DFT results

| formula | symmetry | case | method | remark | result | observed |
|---|---|---|---|---|---|---|
| CdGa$_{2}$S$_{4}$ | Fd$\bar{3}$m | - | DFT (LDA) | - | bulk modulus 87 GPa | - |
| Cs$_{2}$TlNiF$_{6}$ | Fm$\bar{3}$m | under 15 GPa | DFT (LDA) | - | magnetic moment 0.10 μB per atom | - |
| FeI$_{2}$ | - | sheet | DFT (PBEsol) | - | magnetic moment 1.33 μB per atom | - |
| B1 HfC | - | biaxial ε$_{∥}$ = -0.5%, (110) plane | PET-MAD-S 1.6 (machine-learned potential) | - | volume 12.4 Å³ per atom | - |
| B2 FeAl | - | - | DFT (PBEsol) | - | bulk modulus 191 GPa | bulk modulus 152 GPa |
| Sb$_{2}$Sc$_{5}$N$_{7}$ | I$\bar{4}$m2 | - | MACE-MPA-0 (machine-learned potential) | doubtful: it relaxed to a cell whose proportions differ from the given one's by over 8% | lowest optical phonon at the zone centre (negative if imaginary) -141.4 cm⁻¹ | - |
| KScSn$_{2}$O$_{6}$ | Amm2 | - | DFT (r2SCAN) | - | electron effective mass 0.26 electron masses | - |
| Cd2ZnTe3 | I-4m2 | -1% uniaxial strain along [001] | HSE06@PBE | - | computed smallest direct gap 1.632 eV | - |